Computed values

At the DD-r2SCANH with spin-orbit coupling level, V2Ba2Te2O11 (#11) (geometry: r2SCAN) shows a calculated E_g^dir of 5.72 eV.

According to DD-r2SCANH with spin-orbit coupling, YCsTe3O8 (#148) (geometry: r2SCAN) has a calculated E_g^dir of 5.72 eV.

At the r2SCAN+D3 level, orthorhombic SiS2 (#72) shows a calculated E_g^dir of 3.49 eV.

At the DFT-LDA level, DyVO4 (I41/amd) (remark: 4f levels left out) shows a calculated E_g^dir of 2.93 eV. In experiments on DyVO4 (I41/amd), the band gap is 3.72 eV (powder, diffuse reflectance).